monoclinic Na3Cu2Ni3O10 [C2/m, no. 12] / r²SCAN+U (remark: the magnetic order is undecided) / maximum local magnetic moment 1.00 μ_B / saturation magnetic polarisation Js 0.00 T / energy of the lowest non-ferromagnetic order relative to the ferromagnetic state -1 meV per magnetic atom
orthorhombic Sc2GeF8 [Imm2, no. 44] / r²SCAN+rVV10, harmonic / lowest zone-center optical phonon frequency from r2SCAN (imaginary modes shown as negative) 46 cm-1 / frequency of the top phonon branch at Γ at the r2SCAN level, ignoring LO-TO splitting 604 cm-1 / r2SCAN frequency of the softest cell-doubling mode (imaginary shown as negative) 6 cm-1 / r2SCAN most negative phonon frequency (0 if no imaginary modes) 0 cm-1 / phonon cutoff frequency from r2SCAN 655 cm-1 / centre of gravity of the r²SCAN vibrational density of states 267 cm-1
monoclinic La4PdO7 [C2/m, no. 12] / PBE / calculated min. direct gap 0.78 eV
tetragonal BaFePdAs2 [I4/mmm, no. 139] / r2SCAN / volume per atom 22.1 Å^3/atom
Lu2FeGa8 [P4/mmm] / r2SCAN / crystallographic density Dx 8.46 g cm⁻³ / signed distance to the hull of all other phases (positive above) 4 meV/atom / E_coh 3.68 eV atom⁻¹ / DOS(EF) 0.32 per eV per atom
tetragonal LaNi2GaSi [I4mm, no. 107] / r2SCAN / net magnetic moment μ 0.00 μ_B/atom
rhombohedral TlHgF3 [R3c, no. 161] / r²SCAN with spin-orbit coupling / r2SCAN VBM valley splitting 0.000 meV
orthorhombic ferric molybdate (Fe2Mo3O12) [Pbcn, no. 60] / a learned potential, Reuss's bound at 300 K, on a structure that the potential relaxed and DFT didn't / KR (300 K, MLIP) 33 GPa
monoclinic Fe3OCl5 [Cm, no. 8] / r²SCAN+rVV10 (remark: the magnetic order is undecided) / maximum local magnetic moment 3.42 μ_B / saturation magnetic polarisation Js 0.28 T / absolute DOS spin polarization at EF 26 % / energy of the lowest non-ferromagnetic order relative to the ferromagnetic state -41 meV per magnetic atom
beta-manganese thiogallate / r2SCAN / maximum local magnetic moment 4.21 μ_B / saturation magnetic polarisation Js 0.00 T / energy of the lowest non-ferromagnetic order relative to the ferromagnetic state -7 meV per magnetic atom
orthorhombic CaMgZn [Pnma, no. 62] / PBE / crystallographic density Dx 2.88 g cm⁻³ / E_coh 1.72 eV atom⁻¹ / DOS(EF) 0.59 per eV per atom
CsCl-type FeCo / r2SCAN / E_f -0.22 eV atom⁻¹
tetragonal yttrium phosphate (YPO4) [I41/a, no. 88] / r2SCAN / volume per atom 10.8 Å^3/atom; vs lab value: YPO4 (I41/amd): volume = 11.90 Å³/atom (diffraction)
orthorhombic Na2ZnH4 [Fddd, no. 70] / PBE / volume per atom 13.1 Å^3/atom
tetragonal Sr2Mn3As2O2 [I4/mmm, no. 139] / r²SCAN+rVV10 / volume per atom 17.4 Å^3/atom
monoclinic Li47N11Te7 [Cm, no. 8] / HISS / calculated Eg (HISS) 3.65 eV / calculated HISS minimum direct gap minus fundamental gap 0.09 eV